DFT results

| Compound | Space group | System | Functional | Remark | Result | expt. |
|---|---|---|---|---|---|---|
| Sr$_{3}$Ag$_{4}$Sn$_{4}$ | Immm | - | r²SCAN | - | mean atomic volume 27.8 Å^3/atom | - |
| chalcopyrite CuBSe$_{2}$ | - | - | r2SCAN+rVV10 | - | magnetic moment per atom 0.00 Bohr magnetons per atom | - |
| Zr$_{2}$AlN | P6$_{3}$/mmc | (10-10)-oriented surface | r2SCAN+rVV10 | - | work function φ 3.72 eV | - |
| Sr3Bi2O | Pbam | - | HSE06 | without spin-orbit coupling | theoretical E$_{g}$ 0.11 eV | - |
| Ba$_{4}$Cu | Cmce | - | optB86b-vdW | - | magnetic moment per atom 0.00 Bohr magnetons per atom | - |
| ZrP$_{2}$S$_{7}$ | Fddd | (110)-oriented surface | r2SCAN+rVV10 | - | γ$_{surf}$ 0.28 J/m^2 | - |
| PtSn$_{2}$ | Pnnm | - | r²SCAN | - | modulus of rigidity (G) 26 GPa; Young's modulus E 71 GPa | - |
| Ti$_{2}$SnO$_{6}$ | C2/m | - | HSE06 | - | theoretical E$_{g}$ 4.02 eV | - |
| perovskite calcium manganese oxide | Pnma | (100)-oriented surface | band alignment (HSE06, as a correction to r2SCAN) | - | barrier height for electron injection from InP (HSE06) -0.84 eV; HSE06 valence band offset (hole barrier) from InP 2.07 eV; HSE06 limiting barrier height from InP at the most stable surface -0.84 eV | - |
| Ag$_{2}$HgSiSe$_{4}$ | I-42m | - | HSE06 with spin-orbit coupling | - | difference between the direct and fundamental band gaps (HSE06+SOC) 0.00 eV; HSE06 band gap reduction due to spin-orbit coupling 0.02 eV | - |
| ZrTaS$_{4}$ | P2/m | (001)-oriented surface | r2SCAN+rVV10 | - | work function φ 5.33 eV | - |
| Be$_{2}$Ge$_{2}$As$_{3}$P | C2 | start: r²SCAN | GW (G0W0@r2SCAN) | - | theoretical E$_{g}$ 1.51 eV | - |
| BaCuSi2O6 | I41/acd | - | r²SCAN | - | E$_{form}$ -2.69 eV/atom | - |
| LiAu$_{6}$Zn$_{2}$ | P4$_{2}$/mnm | (301)-oriented surface, slab: large | RPBE | - | OH adsorption energy (RPBE) -0.04 eV; H$_{2}$O adsorption energy (RPBE) -0.43 eV; DFT-RPBE adsorption energy of OH relative to that of H$_{2}$O 0.39 eV | - |
| Ta$_{2}$Se | P4/nmm | scheme: MBD-FI, parts: layers | HSE06+TS (on r2SCAN+D4's structures) | - | interlayer binding energy at the HSE06+TS level 67.5 meV/Å^2 | - |
| scandium pyrosilicate (Sc$_{2}$Si$_{2}$O$_{7}$) | P-1 | - | r²SCAN | - | mean atomic volume 10.9 Å^3/atom | Sc2Si2O7 (C2/m): volume = 11.47 Å³/atom (diffraction) |